compound	symmetry	case	expt.	functional	remark	result
CaCl<sub>2</sub>	No. 61	-	-	DFT (r2SCAN)	-	net magnetic moment μ 0.00 μB/atom
Au2CmBr5	P-1	-	-	r2SCAN+rVV10	-	density 7.02 g/cm^3; decomposition energy ΔE<sub>d</sub> (compound minus competing phases) 31 meV/atom; cohesive energy (E<sub>coh</sub>) 3.45 eV atom⁻¹
CeMnCl6	P2/c	-	-	hybrid DFT (HSE06)	-	maximum local magnetic moment 4.48 μB; spontaneous magnetization 0.00 T; energy change from FM to the most stable non-FM ordering -8 meV per magnetic atom
ordered Hf<sub>0.75</sub>Ti<sub>0.25</sub>C	No. 221	-	-	DFT (r2SCAN)	-	density 10.95 g/cm^3; decomposition energy ΔE<sub>d</sub> (compound minus competing phases) 47 meV/atom; cohesive energy (E<sub>coh</sub>) 7.79 eV atom⁻¹; density of states at the Fermi level 0.12 per eV per atom
W<sub>2</sub>FePd	No. 2	-	-	DFT (r2SCAN)	-	cell volume per atom 14.8 Å^3/atom
Be4NiO5	Pmn21	-	-	DFT (r2SCAN)	-	maximum local magnetic moment 1.58 μB; spontaneous magnetization 0.00 T; energy change from FM to the most stable non-FM ordering -134 meV per magnetic atom
TiP<sub>2</sub>S<sub>6</sub>	No. 43	-	volume 24.13 Å³/atom (diffraction)	DFT (r2SCAN)	-	cell volume per atom 26.4 Å^3/atom
PbOs2O6	P4/mmm	-	-	hybrid DFT (HSE06)	-	maximum local magnetic moment 1.05 μB; spontaneous magnetization 0.00 T
B<sub>2</sub>OS<sub>2</sub>	No. 164	nonmagnetic calculation	-	r2SCAN+rVV10	-	G-modulus 42.2 GPa; modulus of elasticity 101 GPa
ZrTiWMn3	P63mc	double counting: fixed, bands: pbesol, kelvin: 600	-	PBEsol+DMFT at 600 K with a fixed double counting, paramagnetic	-	calculated paramagnetic-phase band gap from dynamical mean-field theory 0.0 eV; DMFT quasiparticle mass enhancement m*/m<sub>b</sub> 1.94; Sommerfeld parameter γ per f.u. in dynamical mean-field theory (DMFT) 45.5 mJ/(mol K²); maximum persistent local magnetic moment along one axis in the paramagnetic state (DMFT) 1.04 μB; largest single-axis instantaneous local moment from dynamical mean-field theory 2.33 μB
Ba<sub>2</sub>ZnSb<sub>2</sub>	No. 72	-	volume 35.37 Å³/atom (200 K, diffraction)	HSEsol	-	cell volume per atom 34.9 Å^3/atom
NbWS<sub>5</sub>	No. 6	-	-	r2SCAN+rVV10	-	ΔE<sub>f</sub> -0.91 eV atom⁻¹
Mg<sub>11</sub>V<sub>5</sub>O<sub>16</sub>	No. 6	-	-	r2SCAN+U	the magnetic order is undecided	maximum local magnetic moment 2.21 μB; spontaneous magnetization 0.00 T; energy change from FM to the most stable non-FM ordering -190 meV per magnetic atom
CrVBO₅	C2/c	-	-	hybrid DFT (HSE06)	-	calculated direct gap E<sub>g</sub>^dir 2.55 eV
FeNiSi	No. 62	-	-	DFT (r2SCAN)	-	net magnetic moment μ 0.00 μB/atom
Y4B	P21/m	-	-	DFT (r2SCAN)	-	density 4.40 g/cm^3; decomposition energy ΔE<sub>d</sub> (compound minus competing phases) 24 meV/atom; cohesive energy (E<sub>coh</sub>) 4.70 eV atom⁻¹; density of states at the Fermi level 0.77 per eV per atom